{"formula": "tetragonal tungsten dioxide", "sg": "I4/m", "case": "NSP calculation", "experiment": "WO2 (P21/c): volume = 11.09 Å³/atom (diffraction)", "xc": "HSE06", "average volume per atom [A^3/atom]": 12.5}
{"formula": "tetragonal Ge₂IrO₆", "sg": "P4₂/mnm", "xc": "r2SCAN", "bulk modulus K [GPa]": 263}
{"formula": "Al2HfTe4", "sg": "P63/mmc", "xc": "r2SCAN+rVV10", "ρ [g/cm3]": 5.94, "ΔE vs. competing phases [meV per atom]": 152, "E_coh [eV atom⁻¹]": 3.99, "density of states at the Fermi level [per eV per atom]": 0.19}
{"formula": "cubic Dy₃Cu₃Sb₄", "sg": "I4̄3d", "xc": "HSE06", "remark": "4f levels left out", "calculated min. direct gap [eV]": 0.67, "calculated band gap in the presence of spin-orbit coupling [eV]": 0.50}
{"formula": "Li3Hf3Ta2Co5Ge5", "sg": "C2", "xc": "r2SCAN+rVV10", "bulk modulus K [GPa]": 170}
{"formula": "hexagonal Nb₃C₂Se", "sg": "P6₃/mmc", "xc": "PBEsol", "E_form [eV atom⁻¹]": -0.68}
{"formula": "tetragonal RuNbN", "sg": "P4/nmm", "xc": "r2SCAN", "average volume per atom [A^3/atom]": 12.0}
{"formula": "trigonal Ni₂Cr₂Ge₂O₉", "sg": "P3̄c1", "xc": "r2SCAN+U", "average volume per atom [A^3/atom]": 9.6}
{"formula": "cubic Ti₃MoN₄", "sg": "Pm3̄m", "xc": "r2SCAN", "bulk modulus K [GPa]": 312}
{"formula": "tetragonal CsAl(CN₂)₂", "sg": "I4̄2d", "xc": "r2SCAN", "average volume per atom [A^3/atom]": 21.9}
{"formula": "ReTcAlB2", "sg": "Cmcm", "case": "spin-orbit: if heavy", "xc": "the Boltzmann equation for a metal (on r2SCAN's electron-phonon coupling, with PBEsol's spin-orbit correction)", "resistivity due to phonon scattering at room temperature, calculated with the r2SCAN functional and any correction for spin-orbit interaction [micro-ohm cm]": 50.40, "minimum over directions of the phonon-limited resistivity ρ at room temperature (r2SCAN, with SOC correction if any) [micro-ohm cm]": 35.58, "ratio of worst-direction to best-direction resistivity in r2SCAN, after any SOC correction": 2.23, "r2SCAN electron mean free path at room temperature, including any spin-orbit correction [nm]": 3.3, "τ_Drude (300 K, r2SCAN, SOC-corrected where applicable) [fs]": 6.1, "r2SCAN resistivity of a square wire of width 8 nm at room temperature, including any spin-orbit correction [micro-ohm cm]": 46.3}
{"formula": "orthorhombic Zn₂InPSe₂", "sg": "Imm2", "case": "temperature: 300", "xc": "Boltzmann equation in r2SCAN+rVV10", "r²SCAN+rVV10 κ_l,avg at room temperature [W/m·K]": 12.5, "κ_lat along the lowest-conductivity axis (T = 300 K, BTE, r²SCAN) [W/m·K]": 11.57, "lattice thermal conductivity anisotropy ratio κ_max/κ_min at room temperature (BTE, r2SCAN)": 1.19, "mean ratio of phonon line width to phonon frequency at room temperature (DFT-BTE, r2SCAN) [%]": 0.83, "proportion of κ_L due to wave-like phonon tunnelling at room temperature (Boltzmann equation, r2SCAN) [%]": 0.81}